First-principles data

formula  space group  case  experiment  method  average volume per atom [Å3/atom]
VTaN  P3m1  -  -  PET-MAD-S 1.6 (machine-learned potential)  11.9
antifluorite lithium telluride  Fm-3m  -  volume 22.93 Å³/atom (diffraction)  GGA-PBEsol  22.3
ordered Ga0.5Sc0.5N  P3m1  -  -  GGA-PBEsol  12.8
rock salt titanium monocarbide  Fm-3m  -  volume 10.13 Å³/atom (diffraction)  r²SCAN  10.1
ScP2  P6/mmm  -  -  r²SCAN  16.7
TlBiTe2  R-3m  -  -  DFT-LDA  32.3
Al2YScN4  R3m  -  -  PET-OMat-S (machine-learned potential)  10.8
NbZr2CN2  I4mm  -  -  SevenNet-l3i5 (machine-learned potential)  12.1
ordered Si0.5Sn0.5  R-3m  -  -  r²SCAN  27.1
antifluorite rubidium sulphide  -  +2.25% uniaxial strain along [001]  unstrained Rb2S (Fm-3m): volume 37.31 Å³/atom (diffraction)  PET-MAD-S 1.6 (machine-learned potential)  39.3
B3 zinc(II) oxide  -  -  ZnO (P63mc): volume 11.90 Å³/atom (298 K, diffraction)  PBE+SOC  12.4
cadmium telluride (CdTe)  -  +1.2% biaxial strain in the (001) plane  unstrained CdTe (F-43m): volume 34.01 Å³/atom (diffraction)  r²SCAN  35.5